Simulation summary

MgHg3SO3 (space group P3m1, No. 156) was studied in PBEsol, where its formation energy equals -0.6 eV atom⁻¹.
WFeCo2P2 (space group Pmn21, No. 31) was studied in PBEsol, where its formation energy equals -0.6 eV atom⁻¹.
A two-dimensional crystal of HfTiSiGeTe8 was studied in PBE, where its formation energy equals -0.4 eV atom⁻¹.
Within PET-OMat-S (machine-learned potential), FeBiI (space group Pmn21, No. 31) is found to have a formation energy of 0.2 eV atom⁻¹.
rock salt InP (space group Fm-3m, No. 225) was studied in PET-OMat-S (machine-learned potential), where its formation energy equals 0.0 eV atom⁻¹. In experiments on InP (F-43m), the formation enthalpy is -75 kJ/mol (298 K, thermochemical tables).
Within PBE, D022-TiGa3 is found to have a formation energy of -0.4 eV atom⁻¹.
ordered InP0.5As0.5 (space group I-42d, No. 122) was studied in PBE+D3(BJ) (remark: doubtful: it includes the strain energy of another functional's geometry), where its formation energy equals -0.2 eV atom⁻¹.
Within LAK, ordered In0.5Ga0.5Sb (space group P3m1, No. 156) (remark: doubtful: it includes the strain energy of another functional's geometry) is found to have a formation energy of -0.2 eV atom⁻¹.
ZrP2O7 (space group Pa-3) was studied in PBE, where its formation energy equals -2.7 eV atom⁻¹.
Within PBE, Pd4SiGe3 (space group P21/m) is found to have a formation energy of -0.4 eV atom⁻¹.
Within PET-OMat-S (machine-learned potential), Cu3PtAl12 (space group Im-3m, No. 229) is found to have a formation energy of -0.1 eV atom⁻¹.
Within RPBE, AgCu5Sn2 (space group Amm2, No. 38) (remark: doubtful: it includes the strain energy of another functional's geometry) is found to have a formation energy of 0.1 eV atom⁻¹.
Within SevenNet-0 (machine-learned potential), ordered Sc0.6Al0.4N (space group I4/mmm, No. 139) is found to have a formation energy of -1.6 eV atom⁻¹.
Within PBE+D3(BJ), a two-dimensional crystal of SnZnSe2 (space group R3m, No. 160) (layer count 1) is found to have a formation energy of -0.3 eV atom⁻¹.
pyrite-type PtSb2 (space group Pa-3, No. 205) was studied in PBE, where its formation energy equals -0.5 eV atom⁻¹. Experiment gives PtSb2 (Pa-3) a formation enthalpy of -161 kJ/mol (at 298 K, by direct synthesis calorimetry).
Hf2ZrTiS8 (space group P2/m, No. 10) was studied in rev-vdW-DF2 (remark: doubtful: it includes the strain energy of another functional's geometry), where its formation energy equals -1.6 eV atom⁻¹.